DFT results

- SnV3CGe3 (P3m1), constrained to the SnSi3CGe3 lattice: DFT-HSE06 theoretical electronic band gap 0.00 eV
- TiZrWN3 (P-6): DFT-HSE06 theoretical electronic band gap 0.00 eV
- MgCd2ZnTe4 (I-4): DFT-r2SCAN theoretical electronic band gap 1.73 eV
- Ca4Bi6O13 (Amm2), under 15 GPa: DFT-PBEsol theoretical electronic band gap 1.65 eV [expt.: Ca4Bi6O13 (Amm2) at ambient pressure: band gap = 2.82 eV (powder, diffuse reflectance)]